Simulation summary

a learned potential, at 300 K with vibrations, on a structure that the potential relaxed and DFT didn't gives Cu2Sb-type MnAlGe in #129 a MLIP atomic volume at 300 K with phonon contributions of 15.05 A^3/atom. Experiment gives it a volume of 15.15 Å³/atom (diffraction).

a learned potential, at 300 K with vibrations, on a structure that the potential relaxed and DFT didn't gives Nb₂C in #164 a MLIP atomic volume at 300 K with phonon contributions of 13.97 A^3/atom.

a learned potential, at 300 K with vibrations, on a structure that the potential relaxed and DFT didn't gives Tb2Rh4Ga3 in Cmce a MLIP atomic volume at 300 K with phonon contributions of 16.98 A^3/atom.

a learned potential, at 300 K with vibrations, on a structure that the potential relaxed and DFT didn't predicts that YP in #225 has a MLIP atomic volume at 300 K with phonon contributions of 22.64 A^3/atom. When it is measured, the volume is 22.69 Å³/atom (diffraction).